First-principles data

B1 BaSe by GW (G₀W₀@PBE) → calculated direct band gap 3.396 eV [lab value: smallest direct gap = 3.66 eV (NaCl structure, 2 K, at X)]
La3FeAl2O9 in P4/mmm by MACE-MPA-0 (machine-learned potential) → G_Hill 110.7 GPa, Young's modulus E in the Hill approximation 277.3 GPa, single-crystal elastic constant C11 318.9 GPa, single-crystal elastic constant C12 120.2 GPa, single-crystal elastic constant C13 122.4 GPa, single-crystal elastic constant C33 311.2 GPa
cubic perovskite PbSnO3, at 6 GPa by MS2 (remark: doubtful) → harmonic average of the effective mass of holes over crystal directions 1.394 m0
MgCdZnSe3 in P3m1 by WC → average electron effective mass 0.10 m0
ordered In0.5Al0.5Sb in P3m1, +2.4% biaxial strain in the (0001) plane by SevenNet-0 (machine-learned potential) (remark: without LO-TO splitting) → highest Γ-point phonon frequency 262 cm⁻¹
Cd2ZrSiO6 in Fm-3m by GGA-PBEsol (remark: doubtful) → electronic DOS in a window of about ±0.2 eV centered on the Fermi energy 0.017 states/eV per atom
ZrSiO4 in Cmmm by GGA-PBE → lowest zone-centre optic mode frequency (negative when imaginary) 144.4 cm⁻¹, relative permittivity εr (electronic contribution, averaged over directions) 4.570 [lab value: ZrSiO4 (phase not stated): electronic permittivity = 3.8 (refractive index squared)]
YGaO3 in R-3c by r²SCAN → average electron effective mass 0.51 m0
InSn in C222 by GGA-PBE → electronic DOS in a window of about ±0.2 eV centered on the Fermi energy 0.494 states/eV per atom
YRu3Si2 in P6/mmm, -3% biaxial strain in the (10-10) plane by GGA-PBEsol → c-axis length 3.514 Å, ρ 8.133 g/cm3, average nearest-neighbor distance 2.487 Å, min. Si–1NN distance 2.360 Å, maximum distance from Si to its first-shell neighbors 2.380 Å, strain perpendicular to the (10-10) plane 3.182 %
CsAu3O2 in P-3m1 by GGA-PBE → harmonic average of the effective mass of holes over crystal directions 0.634 m0
LiSrGaP2 in I-4m2, +2% uniaxial strain along [110], other dimensions held by SevenNet-l3i5 (machine-learned potential) → strain energy 1.958 meV per atom, σ_uniaxial (tensile > 0) 1.512 GPa
Ta2O5 in Cmmm, -1.5% uniaxial strain along [100] by PW91 → harmonic average of the effective mass of holes over crystal directions 2.194 m0
BaCoF4 in Cmc21, +0.5% biaxial strain in the (001) plane by r²SCAN → maximum distance from Ba to its first-shell neighbors 2.818 Å, strain perpendicular to the (001) plane -0.591 %
YScBi2O6 in R3 by MACE-MPA-0 (machine-learned potential) → bulk modulus 127 GPa
ordered In0.25Ga0.5Al0.25Sb in P1, P1 order with 67% unlike pairs by GGA-PBEsol → calculated bandgap 0.00 eV
Ti2Ni in Fd-3m, +2.4% uniaxial strain along [001] by MEAM (force field) → V/N 15.2 Å³/atom [lab value: unstrained Ti2Ni (Fd-3m): volume = 14.94 Å³/atom (diffraction)]
wurtzite CuCl in P63mc by GGA-PBE → calculated bandgap 0.56 eV [lab value: CuCl (γ): band gap = 3.4 eV (direct)]
NiSe2 in Pa-3 by GGA-PBEsol → V/N 16.5 Å³/atom [lab value: volume = 17.67 Å³/atom (diffraction)]
ordered Ga0.75In0.125Al0.125N in P-42m, +1% biaxial strain in the (001) plane, other dimensions held by GFN1-xTB (tight binding) → strain energy 1.739 meV per atom, direction-averaged in-plane stress σip (positive for tension) 2.059 GPa
rock-salt LiCl by GGA-PBE → E_form -1.85 eV/atom [lab value: formation enthalpy = -408.7 kJ/mol (298.15 K)]
CuGaW2O8 in P2 by GGA-PBEsol (remark: without LO-TO splitting) → highest Γ-point phonon frequency 851 cm⁻¹
FeRhNi2 in P3m1 by GGA-PBE → V/N 12.2 Å³/atom
Ge2SbScTe5 in P3m1, +3.6% biaxial strain in the (0001) plane by rVV10 → lattice constant a 4.420 Å, c-axis length 16.69 Å, ρ 5.586 g/cm3, average nearest-neighbor distance 2.992 Å, min. Te–1NN distance 2.951 Å, maximum distance from Te to its first-shell neighbors 3.214 Å